First-principles data

According to r2SCAN+U+rVV10, wolframite-type MnMoO₄ has a net magnetic moment of 0.00 μB/atom.
At the HSE06, on the structure from r2SCAN+U, of the electrons alone, at long wavelengths level, the yttrium molybdenum oxide YMoO₃ [Pnma] shows a birefringence of 0.118 and a refractive index of 2.291.
At the r2SCAN+rVV10 level, the lanthanum indium germanide La₂InGe₂ [P4/mbm] shows a bulk modulus of 64 GPa.
At the r2SCAN+rVV10 level, Sb₂As₃Se₉ [P2₁/c] shows a net magnetic moment of 0.00 μB/atom.
According to r2SCAN, the scandium sulfide Sc₂S [P3̄m1] has a largest atomic moment of 0.28 μB, a magnetisation of 0.00 T, a size of the spin polarisation at Fermi level of 0.00 % and a lead of parallel spins over the best other order of -15 meV per magnetic atom.
According to r2SCAN, for the best-conducting or the mean polarisation, the titanium silicide Ti₅Si₃ [P6₃/mcm] (remark: above a zero of ε1 at 0.45 eV that is too damped to count) has an energy of the lowest plasmon for the best-conducting or the mean polarisation of 18.25 eV.
According to HSE06, on the structure from r2SCAN+U, NiGeO₃ [R3̄] has an electronic permittivity of 4.06.
At the HSE06 level, LiNbO3-type ZnSnO₃ [R3c] shows a static dielectric constant of 15.8.
At the r2SCAN level, the lanthanum iron rhodium germanide LaFeRhGe₂ [I4̄m2] shows a density of 7.91 g/cm³, an energy above competing phases of 60 meV/atom, a cohesive energy of 5.04 eV/atom and a states at Fermi level of 0.44 per eV per atom.
At the HSE06 level, the copper indium aluminum sulfide Cu₂InAlS₄ [I4̄] shows a net magnetic moment of 0.00 μB/atom.
According to r2SCAN+rVV10, the cadmium beryllium telluride Cd₄BeTe₅ [Imm2] has a net magnetic moment of 0.00 μB/atom.
At the r2SCAN level, MgGeTeO₆ [P3̄1c] shows a lattice thermal conductivity along a at 300 K by the Boltzmann equation in r2SCAN of 14.61 W/(m K), a lattice thermal conductivity along b at 300 K by the Boltzmann equation in r2SCAN of 14.61 W/(m K), a lattice thermal conductivity along c at 300 K by the Boltzmann equation in r2SCAN of 6.31 W/(m K), a free path beyond which half of the heat is carried at 300 K by the Boltzmann equation in r2SCAN of 43.9 nm, a mean lattice thermal conductivity with one isotope of each element at 300 K by the Boltzmann equation in r2SCAN of 12.25 W/(m K) and a share of the heat-carrying phonons' scattering that is by four-phonon collisions at 300 K by the Boltzmann equation in r2SCAN of 3.9 %.
At the HSE06 level, the cesium lithium niobium sulfide Cs₂LiNbS₄ [Fddd] shows a calculated band gap of 3.31 eV.
At the r2SCAN level, A15 Mo₃Si shows a calculated band gap of 0.00 eV. Experimentally, Mo3Si (Pm-3n) has a band gap of 0 eV (a metal, no gap).
At the HSE06 level, the cesium bromide CsBr₃ [Pnma] shows a calculated band gap of 3.32 eV.
According to r2SCAN, the (10-11) surface of Sc2TeO6 [P321] has a surface energy of 1.38 J/m2.
At the PBEsol level, the (112̄3) facet of Ho-Au-Al compound HoAu₃Al₇ [R3̄c] shows a work function of 4.08 eV.
According to r2SCAN+rVV10, Ag2HgSnSeS3 [Cm] has a volume of 25.0 Å³/atom.
According to r2SCAN+U, the zinc nickel oxide ZnNiO₂ [R3̄m] has a largest atomic moment of 1.69 μB, a magnetisation of 0.00 T and a lead of parallel spins over the best other order of -6 meV per magnetic atom.
At the Eliashberg theory (on r2SCAN's linear response, with PBEsol's spin-orbit correction) level, the hafnium niobium aluminum carbide Hf₃NbAl₂C₂ [P3m1] shows a Sommerfeld coefficient γ in r2SCAN, with any correction for spin-orbit coupling of 7.20 mJ/(mol K²), a superconducting temperature by anisotropic Eliashberg theory in r2SCAN, with any correction for spin-orbit coupling of 0.0 K, an electron-phonon coupling λ of 0.26, a superconducting temperature by isotropic Eliashberg theory in r2SCAN, with any correction for spin-orbit coupling of 0.0 K, a product of λ and the phonons' mean square energy in r2SCAN, with any correction for spin-orbit coupling of 281 meV² and a logarithmic mean energy of the phonons that couple of 23.6 meV.
According to r2SCAN's bands fitted to HSE06's (with spin-orbit coupling), Cu₂CdGeTe₂S₂ [C2] has a band gap of the bands used, in HSE06 with spin-orbit coupling of 1.02 eV.
According to r2SCAN+U, the (0001) surface of Ni2FeSbO6 [R3] has a surface energy of 1.06 J/m2.
According to r2SCAN, the Ni-Al compound Ni₄Al [I4/m] has a net magnetic moment of 0.31 μB/atom.
According to r2SCAN, the sodium yttrium selenide NaYSe₂ [R3̄m] has a volume of 25.5 Å³/atom.
At the AMSET without the carriers' screening of phonons (r2SCAN's bands fitted to HSE06's, with spin-orbit coupling) level, BaSe2S [P21] (temperature: 600, bands: hse06, carriers: electrons, doping: 19) shows a Seebeck coefficient with 10¹⁹ electrons per cm³ at 600 K by AMSET of -397 μV/K, a peak power factor with electrons at 600 K by AMSET of 5.6 μW/(cm K²), a peak power factor with electrons at 600 K by AMSET along the best axis of 8.6 μW/(cm K²), a ratio of the best axis's peak power factor with electrons at 600 K by AMSET to the worst axis's at that doping of 1.8 and a peak figure of merit with electrons at 600 K for an assumed lattice of 0.24.
According to r2SCAN+DMFT at 600 K with no U on the anions and a fixed double counting, paramagnetic, from the conductivity under 0.5 eV, the cobalt nitride Co₈N [Fm3̄m] has a plasma energy of the conductivity under 0.5 eV by DMFT of 5.56 eV.
At the r2SCAN level, the (133̄) facet of Ga₅P₃Te₃ [Cm] shows a surface energy of 0.54 J/m2.
At the r2SCAN+rVV10 level, B3 BeSe shows a density-of-states mass of the electrons of 0.81 mₑ, a density-of-states mass of the holes of 1.87 mₑ, an electrons' least distance to the next band, among the states near their edge of 1.57 eV, an electron mass in the lightest direction of 0.35 mₑ, an electron mass in the heaviest direction of 0.35 mₑ and a distance from the electrons' edge to the other spin's of 0.00 eV.
According to r2SCAN+rVV10, the rhodium arsenide RhAs [Pnma] has a formation energy of -0.54 eV/atom.
At the r2SCAN level, zinc-blende GaAs shows a lattice thermal conductivity along a at 300 K by the Boltzmann equation in r2SCAN of 44.27 W/(m K), a lattice thermal conductivity along b at 300 K by the Boltzmann equation in r2SCAN of 44.27 W/(m K), a lattice thermal conductivity along c at 300 K by the Boltzmann equation in r2SCAN of 44.27 W/(m K), a free path beyond which half of the heat is carried at 300 K by the Boltzmann equation in r2SCAN of 179.7 nm, a mean lattice thermal conductivity with one isotope of each element at 300 K by the Boltzmann equation in r2SCAN of 45.31 W/(m K) and a share of the heat-carrying phonons' scattering that is by four-phonon collisions at 300 K by the Boltzmann equation in r2SCAN of 10.0 %. In the lab, it shows a thermal conductivity of 0.46 W/(cm K) (300 K) and a thermal conductivity of 0.455 W/(cm K), or 45.5 W/(m K).
According to a photodiode's simulation (drift-diffusion, with HSE06's gap and AMSET on r2SCAN's bands), edgarbaileyite (Hg₆Si₂O₇) has a quantum efficiency at 248 nm of 100 %.
At the r2SCAN+U level, the chromium vanadium molybdenum oxide CrVMoO₇ [P1̄] shows a formation energy of -2.18 eV/atom.